Computed values

r2SCAN+rVV10 gives AgBiO2 (R-3m) an E_form of -0.8 eV/atom.

HSE gives NdTaO4 (P21/c) an E_form of -3.3 eV/atom.

r²SCAN predicts that Rh4PdCu4Zn7Ge2 (P4/mmm) has an E_form of -0.3 eV/atom.

r2SCAN+rVV10 predicts that CsLa2SbS2 (P-3m1) has an E_form of -1.9 eV/atom.

r²SCAN gives TiGeTe (P4/nmm) an E_form of -0.6 eV/atom.

Measurements on ZrCo (Pm-3m) find a formation enthalpy of -71.6 kJ/mol, or -0.371 eV/atom (298 K, direct synthesis calorimetry). r²SCAN predicts that B2 zirconium cobalt has an E_form of -0.3 eV/atom.

r²SCAN gives Nb6AlBi (P4/nmm) an E_form of -0.1 eV/atom.

r²SCAN predicts that CaYHf8C3N7 (R3m) has an E_form of -1.7 eV/atom.

r2SCAN+D4 gives Hg3Bi2Sb2 (R-3m) an E_form of 0.0 eV/atom.

r²SCAN predicts that Yb6Cu23 (Fm-3m) has an E_form of -0.1 eV/atom.

r²SCAN predicts that Hf3MnHg2 (P4/nmm) has an E_form of -0.1 eV/atom.

r²SCAN predicts that Cs2BaSn2O6 (I4/mmm) has an E_form of -1.9 eV/atom.